Computed values

| Crystal | Space group | Case | measured | Method | Remark | V/N [A^3/atom] |
|---|---|---|---|---|---|---|
| Cr3Si-type V3Ni | - | uniaxial strain ε = -1% along [111] | - | PBEsol | - | 12 |
| C2H6Cl5TaTe | Cmc2_1 | at p = 3 GPa | C2H6Cl5TaTe (Cmc21) at ambient pressure: volume 17.25 Å³/atom (100 K, diffraction) | r2SCAN+rVV10 | - | 15 |
| Ti2VRuN4 | P-6m2 | - | - | r2SCAN | - | 9 |
| Cs2ScRuO6 | Fm-3m | - | - | LDA | - | 13 |
| C8H8O2Te2 | P-1 | at p = 3 GPa | - | r2SCAN+D3(BJ) | - | 10 |
| RbScGaF7 | Amm2 | - | - | MACE-MPA-0 (machine-learned potential) | - | 14 |
| Pt2RhAl3 | P4/mmm | - | - | PBEsol | - | 14 |
| HfMo2Sn | P2_1/m | - | - | PET-OMat-S (machine-learned potential) | - | 19 |
| C20H14N2O8 | P-1 | at p = 8 GPa | C20H14N2O8 (P-1) at ambient pressure: volume 9.84 Å³/atom (296 K, diffraction) | HSE06+D3(BJ) | doubtful: the cell isn't fully relaxed | 8 |
| C7H11NO4 | P2_1 | at p = 4 GPa | C7H11NO4 (P21) at ambient pressure: volume 8.09 Å³/atom (100 K, diffraction) | rVV10 | - | 7 |
| MnFe2Ni8 | C2/m | uniaxial strain ε = +2.4% along [100] | - | PBEsol | - | 11 |
| BeCN2 | I-42d | -0.75% biaxial strain in the (001) plane | - | PBEsol | - | 9 |
| VMoN2 | P-6m2 | - | - | r2SCAN+D3(BJ) | - | 9 |
| Mn4Co8ZnIn3 | Pm-3m | -0.5% equibiaxial strain in (110) | - | PBEsol | - | 12 |
| AgInGa5 | P4/mmm | +1.2% biaxial strain in the (110) plane | - | HSEsol+SOC | - | 20 |
| Y2Cu4As5 | I4/mmm | - | - | r2SCAN | - | 18 |
| Pb5Se6 | C2/m | - | - | MACE-MPA-0 (machine-learned potential) | - | 31 |
| ThFe2Si2 | I4/mmm | uniaxial strain ε = -3.6% along [100] | - | PET-OMat-S (machine-learned potential) | - | 15 |
| Hg7Se5Te2 | R3m | -0.75% biaxial strain in the (0001) plane | - | PBEsol | - | 30 |
| Lu2NBi | P4/nmm | at p = 4 GPa | - | SOGGA | - | 20 |
| LaMn2SiN | Cmcm | - | - | r2SCAN | - | 16 |
| Pt2Pd2Ni5 | C2/m | - | - | EAM (force field) | - | 13 |
| Rh3Pt4 | Immm | uniaxial strain ε = -1.2% along [001] | - | r2SCAN | - | 15 |
| TaFe6Ga | P4/mmm | uniaxial strain ε = +3% along [001] | - | PBEsol | - | 12 |